Simulation summary

r2SCAN predicts that SnSi4Ge5 (Cm) (-3% uniaxial strain along [001]) has a longest Si–X distance (X = first-shell neighbor) of 2.420 Å and an average transverse strain of 0.511 %. GW (G0W0@PBE) gives HfSe2 (P42/nmc) a calculated E$_{g}$^dir of 0.613 eV. In the lab, HfSe2 (1T, P-3m1) shows a smallest direct gap of 2.02 eV (reflectivity).